{"formula": "BaNi4Si4Sr3", "sg": "I4mm", "case": "biaxially strained by +0.75% in the (100) plane", "xc": "HSEsol", "near-Fermi-level density of states (DOS, window half-width ≈ 0.4 eV) [states/eV per atom]": 0.507, "strain-induced change in total energy [meV per atom]": 0.609, "average in-plane stress (tensile positive) [GPa]": 0.542}
{"formula": "CuSe2Y", "sg": "Pnma", "xc": "TPSSh", "calculated band gap [eV]": 1.99}
{"formula": "AgHf", "sg": "P21/m", "xc": "DFT-HSE06", "bulk modulus K [GPa]": 110}
{"formula": "Ir2TaV5", "sg": "P-4m2", "xc": "DFT-HSE06", "near-Fermi-level density of states (DOS, window half-width ≈ 0.2 eV) [states/eV per atom]": 0.343}
{"formula": "IrRuScZr", "sg": "F-43m", "xc": "mBEEF", "atomic volume [Å³/atom]": 16.8}
{"formula": "3R-MoSSe", "sg": "R3m", "case": "biaxially strained by +0.75% in the (0001) plane", "xc": "GW (G₀W₀@HSE06)", "remark": "doubtful: the step to a band edge, which was taken from another method's bands, may not hold here", "calculated band gap [eV]": 1.33, "measured": "MoSSe (P3m1): optical gap = 1.68 eV (film, 1 layer, photoluminescence)"}
{"formula": "Al3As3Ga2Sb2", "sg": "Cm", "case": "biaxially strained by -0.5% in the (001) plane", "xc": "DFT-HSE06", "lattice constant a [Å]": 13.70, "b lattice parameter [Å]": 4.133, "c-axis lattice parameter [Å]": 10.16, "crystal density [g/cm^3]": 4.558, "mean NN distance [Å]": 2.494, "shortest Ga nearest-neighbour distance [Å]": 2.452}
{"formula": "AlB7N4P4", "sg": "P3m1", "xc": "r2SCAN-L", "near-Fermi-level density of states (DOS, window half-width ≈ 0.4 eV) [states/eV per atom]": 0.024}